Simulation summary

formula & space group & case & method & computed bandgap energy [eV] & experiment \\
\hline
gamma-GaSe & R3m & ultrathin sheet, 1 monolayer & PBE0@PBE & 3.6 & GaSe (R3m): band gap 2.3 eV (film, doped, 3 layers, 77 K, Scanning tunnelling spectroscopy) \\